Sr2CeIrO6 (P21/c): theory against experiment

Volume: calculated: MACE-MPA-0 (machine-learned potential) 14.4 Å³/atom; r2SCANh 14 Å³/atom; GGA-PBE 14.4 Å³/atom; r2SCAN+U 14.12 Å³/atom; GGA-PBEsol 13.88 Å³/atom; r2SCAN meta-GGA 14.12 Å³/atom | expt.: 14.07 Å³/atom (diffraction)
Band gap: calculated: HSE06 hybrid DFT 1.27 eV; r2SCAN+U 0.00 eV; GGA-PBEsol 0.00 eV; r2SCANh 0.96 eV; r2SCAN meta-GGA 0.00 eV; GGA-PBE 0.00 eV | expt.: 0.3 eV (activation fit to high-temperature resistivity)